{"formula": "Li2Sr6Cr2ON8", "sg": "P-1", "xc": "HSE", "calculated energy gap [eV]": 2.76}
{"formula": "LaNbF7", "sg": "Pmmn, orthorhombic", "xc": "HSE", "calculated energy gap [eV]": 2.23}
{"formula": "Rb2K2BaAs2", "sg": "Pnma, orthorhombic", "xc": "r2SCAN+rVV10", "calculated energy gap [eV]": 0.00}
{"formula": "Heusler Ni2TiSn", "xc": "r²SCAN", "calculated energy gap [eV]": 0.00, "lab value": "band gap 0 eV (Heusler, a metal, no gap)"}
{"formula": "Hf5SnC3S", "sg": "R3m, rhombohedral", "xc": "r²SCAN", "calculated energy gap [eV]": 0.00}
{"formula": "Cu2MgScSe4", "sg": "I-42m, tetragonal", "xc": "GGA-PBE", "calculated energy gap [eV]": 0.00}
{"formula": "Ba2Ca2As2Te", "sg": "R-3m, rhombohedral", "xc": "G0W0 with spin-orbit coupling", "calculated energy gap [eV]": 2.50}
{"formula": "SrMgIn3", "sg": "I-4m2, tetragonal", "xc": "r²SCAN", "calculated energy gap [eV]": 0.00}
{"formula": "strontium magnesium niobate", "sg": "P-3m1, trigonal", "xc": "HSE", "calculated energy gap [eV]": 4.25}
{"formula": "NaClO4·H2O", "sg": "C2/c", "xc": "an optimally tuned hybrid", "calculated energy gap [eV]": 10.92}
{"formula": "BiAl(BO3)2", "sg": "R-3, rhombohedral", "xc": "r²SCAN", "calculated energy gap [eV]": 4.77}
{"formula": "ZnMnS2", "sg": "Pmc21", "xc": "HSE", "calculated energy gap [eV]": 3.60}
{"formula": "vacancy-ordered double perovskite Cs2TeBr6", "sg": "Fm-3m", "xc": "DD-RSH-CAM with spin-orbit coupling", "calculated energy gap [eV]": 3.29, "lab value": "optical gap 1.9 eV (powder, absorption edge)"}
{"formula": "Ta2OsPtSn2", "sg": "I-42d", "xc": "r2SCAN+rVV10", "calculated energy gap [eV]": 0.98}
{"formula": "NaBeN", "sg": "P42/mmc, tetragonal", "xc": "HSE", "calculated energy gap [eV]": 0.95}
{"formula": "cubic rhenium trioxide", "sg": "Pm-3m, cubic", "xc": "r²SCAN", "calculated energy gap [eV]": 0.00, "lab value": "band gap 0 eV (metallic, no gap)"}
{"formula": "Li4BaBi2", "sg": "R-3m, rhombohedral", "xc": "HSEsol", "calculated energy gap [eV]": 0.82}
{"formula": "YPaO4", "sg": "R-3m, rhombohedral", "xc": "DD-r2SCANH with spin-orbit coupling", "calculated energy gap [eV]": 5.41}
{"formula": "alpha-LiNH2", "sg": "I-4", "xc": "HSE", "calculated energy gap [eV]": 4.88}
{"formula": "CsKAgSb", "sg": "Pnma, orthorhombic", "xc": "HSE", "calculated energy gap [eV]": 1.45}
{"formula": "BaGeH3", "sg": "C2/m, monoclinic", "xc": "HSE", "calculated energy gap [eV]": 1.53}
{"formula": "LiRhGeO4", "sg": "Imma, orthorhombic", "xc": "HSE", "calculated energy gap [eV]": 3.68}
{"formula": "Ba2GaTaO6", "sg": "Fm-3m, cubic", "xc": "GGA-PBE", "calculated energy gap [eV]": 3.97}
{"formula": "CrSi2N4", "sg": "P63/mmc, hexagonal", "xc": "HSE", "calculated energy gap [eV]": 0.59}